DFT results

Ba3Cr2O8 in C2, #5 by r2SCAN+U -> magnetic moment per atom 0.15 μ_B/atom
jadeite (NaAlSi2O6) in C2/c by DFT (r2SCAN) -> magnetic moment per atom 0.00 μ_B/atom
Li2Ta4O11 in R-3c, #167 by G0W0 with the Bethe-Salpeter equation (from r2SCAN) -> lowest direct exciton energy (G0W0+BSE) 4.91 eV, calculated excitonic binding energy entering the optical bandgap 0.64 eV
LaCu4Ga in Cmmm, #65 by DFT (r2SCAN) -> magnetic moment per atom 0.00 μ_B/atom
Cu8Ga in I4/mmm by DFT (r2SCAN) -> mass per unit volume 9.08 g/cm³, E_hull (compound itself excluded from the hull) 5 meV atom⁻¹, cohesive energy E_c 3.82 eV per atom, density of states at the Fermi energy 0.30 per eV per atom
SrAu2 in Imma by DFT (r2SCAN) -> V/N 24.7 Å^3/atom [experiment: volume 24.15 Å³/atom (diffraction)]
GaAlTeS2 in Cmc21 by HSE06+D3 -> calculated direct gap E_g^dir 2.33 eV, mass per unit volume 4.43 g/cm³, E_hull (compound itself excluded from the hull) 91 meV atom⁻¹
ZnGaPS in R3m, #160 by r2SCAN+rVV10 -> calculated band gap 2.24 eV